DFT results

[r²SCAN] Ti₄Fe₂Si₅ (Ibam): atomic volume = 14 Å³/atom
[r2SCAN+rVV10] C₆H₈CuIN₂ (P2₁/c): atomic volume = 11 Å³/atom [expt.: volume = 12.03 Å³/atom (293 K, diffraction)]
[r²SCAN] Ga₇Sn (Fm3̄m): atomic volume = 19 Å³/atom
[r2SCAN+rVV10] Ba₂NiUS₅ (Cmc2₁): atomic volume = 25 Å³/atom